Computed values

In the lab, MgGeN2 (Pna21) shows a band gap of 4.28 eV (film, optical transmittance). At the PBEsol level, trigonal MgGeN2 (P3m1) (biaxially strained by +2% in the (0001) plane) shows a calculated electronic band gap of 0.00 eV.

According to PET-OMat-S (machine-learned potential), Co2PdNiAs2 (P-62m) (remark: without LO-TO splitting) has an ω_max(Γ) of 298 cm⁻¹.

At the r2SCAN+D3(BJ) level, trigonal WSeTe (P-3m1) (biaxially strained by +2% in the (0001) plane) shows an atomic volume of 23.6 Å^3/atom.

At the r²SCAN level, trigonal SnSi5Ge6 (P3m1) shows a formation energy from the elements of 0.07 eV per atom.

At the LDA level, Al3NP2 (P3m1) (-3% biaxial strain in the (0001) plane) shows an atomic volume of 15.8 Å^3/atom.

According to PBEsol, Pb2HfTiO6 (R3m) has a Debye characteristic temperature from elastic data of 308.8 K.

Measurements on CdS (F-43m) find a highest zone-centre phonon of 246 cm⁻¹ (film, 4.1 nm, 100 K, in situ resonant Raman). According to MACE-MPA-0 (machine-learned potential), wurtzite CdS (P63mc) (remark: without LO-TO splitting) has an ω_max(Γ) of 274 cm⁻¹.

According to PBEsol, HfMo (P-6m2) has a mass density of 12.36 g cm⁻³, a mean distance to the closest neighbouring atom of 2.777 angstrom, an a of 3.208 angstrom, a lattice constant c of 4.138 angstrom and a ⟨dNN⟩ (Mo site, 12-fold coordination) of 2.992 angstrom.

At the PET-OMat-S+D3(BJ) (machine-learned potential) level, GaSb3Se2Te4 (Pm) (remark: without LO-TO splitting) shows an ω_max(Γ) of 182 cm⁻¹.

According to LDA, wurtzite AlSb (shear strain of +1.5% between the [1-100] and [0001] directions) has an energy relative to the unstrained structure of 0.476 meV atom⁻¹ and a shear component of the stress tensor of 0.354 GPa.

According to MACE-MPA-0 (machine-learned potential), orthorhombic ordered Si3.5Ge1.5C2 (Imm2) has a minimum optical phonon frequency ω_min at the Γ point (imaginary modes negative) of 71.29 cm⁻¹.

According to PBE, tetragonal BaSrZrNbO6 (P4mm) (biaxially strained by +2.4% in the (100) plane) has an atomic volume of 14.8 Å^3/atom.

At the PBEsol level, monoclinic YLaSi2O7 (C2) shows a formation energy from the elements of -3.31 eV per atom.

At the r²SCAN level, spinel CdCr2O4 (Fd-3m) shows a calculated k-mesh bandgap (can be wider than the actual bandgap, values under 0.1 eV given as 0) of 2.08 eV.

At the GFN1-xTB (tight binding) level, monoclinic In3Ga2AlP6 (Cm) (uniaxial strain ε = -1% along [100]) shows an energy relative to the unstrained structure of 0.773 meV atom⁻¹ and an axial stress under uniaxial loading (tensile positive) of -1.035 GPa.

At the PBE level, trigonal Ti3V3Al2C4 (P3m1) (same cell size and shape as Ti3Ta3Al2C4) shows a density of states within about 0.4 eV of the Fermi energy of 0.506 states/eV per atom.

At the PBEsol level, ScGe2TaO6 (P4/mmm) shows an atomic volume of 12.7 Å^3/atom.

According to optB88-vdW, a two-dimensional crystal of GeSe (remark: doubtful) has an ionization potential (IP) of 6.27 eV.

According to PBEsol, tetragonal Y2O3 (P-42_1c) (biaxially strained by +0.8% in the (110) plane) (remark: doubtful) has a hole effective mass (harmonic mean over directions) of 3.582 m_0.

At the PW91 level, orthorhombic ordered Hf1.5Zr0.5N (Amm2) shows a density of states within about 0.2 eV of the Fermi energy of 0.441 states/eV per atom.

According to PET-OMat-S (machine-learned potential), hexagonal Zr6CoAl2 (P-62m) (uniaxial strain ε = +1.5% along [11-20]) has an atomic volume of 20.4 Å^3/atom.

At the MACE-MPA-0 (machine-learned potential) level, monoclinic ordered Na0.5Li0.5MnS2 (Pm) shows an isotropic shear modulus μ (Hill approximation) of 6.49 GPa, a Young's modulus (Voigt–Reuss–Hill average) of 18.06 GPa, a νH of 0.391, a longitudinal wave speed cL in a polycrystal of 3.776 km/s, a transverse acoustic velocity vT in polycrystalline form of 1.599 km/s and a Debye characteristic temperature from elastic data of 192.4 K.

At the SevenNet-l3i5 (machine-learned potential) level, rhombohedral AlInO3 (R-3c) shows an elastic stiffness coefficient c44 of 86.59 GPa, a νH of 0.341, a longitudinal wave speed cL in a polycrystal of 6.407 km/s, a transverse acoustic velocity vT in polycrystalline form of 3.149 km/s and a Debye characteristic temperature from elastic data of 484.4 K.

According to RPBE, a sheet of CdF2 (+1.6% uniaxial strain along a shortest lattice vector) (remark: without LO-TO splitting) has an ω_max(Γ) of 312 cm⁻¹.